Calculations on Na₂Ge₂Se₅ (No. 63) with MACE-MPA-0 (machine-learned potential) yield a mean atomic volume of 29 Å³/atom. Experimentally, it has a volume of 27.66 Å³/atom (diffraction).

With rev-vdW-DF2, we obtain for ordered GeS₀.₂₅Se₀.₇₅ (No. 2) a mean atomic volume of 23 Å³/atom.